Formula	Symmetry	System	Functional	Remark	Result	measured
La3Rh2In3	P-62m	(10-10) surface, 19.8 Å film	GGA-PBEsol	-	work function Φ 2.66 eV	-
hexagonal ZrSe2	P-6m2, No. 187	free-standing 2D crystal, layer count 2	HSE06+D3	-	calculated electronic band gap 0.60 eV	ZrSe2 (P-3m1): band gap = 1.1 eV (film, doped, 1 layer, 300 K, ARPES)
monoclinic MgCd3Sn2O8	Pm, No. 6	neutral cadmium-on-magnesium antisite, 56-atom supercell	HSE	-	calculated largest gap near EF 2.484 eV; calculated energy separation between the highest filled and lowest empty states 2.484 eV	-
tetragonal MnAuAg(110)	I4mm, No. 107	t_film = 4.7 Å	GGA-PBEsol	-	work function Φ 4.58 eV	-
orthorhombic Cd3Hg3SeTe5	Pmm2, No. 25	neutral selenium-on-mercury antisite (site 2 of 3), 24-atom supercell, elemental reference states	vdW-DF	doubtful: it includes the strain energy of another functional's geometry	ΔEf 1.26 eV	-
monoclinic HfWO5	Pm, No. 6	neutral tungsten monovacancy (site 2 of 2), 28-atom supercell	AM05	-	total spin magnetic moment of the cell 5.963 μ_B; maximum spin magnetic moment on a single atom 0.924 μ_B	-
tetragonal CeRuSi3(100)	I4mm, No. 107	t_film = 4.1 Å	HSE	-	work function Φ 4.18 eV	-
monoclinic FeCo4PdPt5Cu	Pm, No. 6	-	GGA-PBEsol	-	volume 13.1 Å³ per atom	-
monoclinic Na2Ga2O2SSe	Pm, No. 6	neutral selenium monovacancy, 32-atom supercell, elemental reference states	LDA	doubtful: it includes the strain energy of another functional's geometry	ΔEf 2.62 eV	-
tetragonal CdHgC4N4S4	I-4, No. 82	phosphorus substituting for sulfur, doped with 8.33% phosphorus	GGA-PBEsol	doubtful: the cell isn't fully relaxed	total spin magnetic moment of the cell 1 μ_B; maximum spin magnetic moment on a single atom 0.212 μ_B	-
tetragonal MgY5Sc4	P4/mmm, No. 123	-	LDA	-	DOS within ~0.2 eV of EF 1.587 states/eV per atom	-
SiTe	R-3m	Ni substituting for Si, 1 in 14	r2SCAN+rVV10	-	substitution energy 0.10 eV	-
tetragonal MgHfAl2	P4/mmm, No. 123	silver substituting for magnesium, 1-in-8 replacement	HSE	doubtful	substitution energy -0.23 eV	-
trigonal Ba3La6CoCu2	P-31m, No. 162	-	AM05	-	DOS within ~0.4 eV of EF 1.541 states/eV per atom	-
monoclinic CaY2Au2CuIn3	Cm, No. 8	lithium substituting for gold, 1-in-6 replacement	LDA	-	DOS within ~0.4 eV of EF 0.512 states/eV per atom	-
hexagonal WMo2Se2Te4	P-6m2, No. 187	vanadium substituting for tungsten, 1-in-4 replacement	rVV10	-	substitution energy -0.59 eV	-